Formula  Space group  System  experiment  Theory  Remark  Result
Ti-Ru-Al compound TiRuAl2  F-43m, no. 216  -  -  DFT (PBE)  -  average volume per atom 14.6 Å³/atom
AgCNi3  Pm-3m, no. 221  on the lattice of MgCNi3  -  DFT (PBEsol)  -  average nearest-neighbor distance 2.043 Å; ⟨d⟩ from the Ag site to its 12 NNs 2.668 Å
chalcopyrite AgAlSe2  I-42d, no. 122  -  band gap = 2.55 eV  GLLB-SC  -  theoretical bandgap 2.49 eV
ordered Ta0.5Nb0.5W  Pmmm, no. 47  on the lattice of TaW2Mo  -  PET-OMAD-S (machine-learned potential)  without LO-TO splitting  ω_max(Γ) 263 cm⁻¹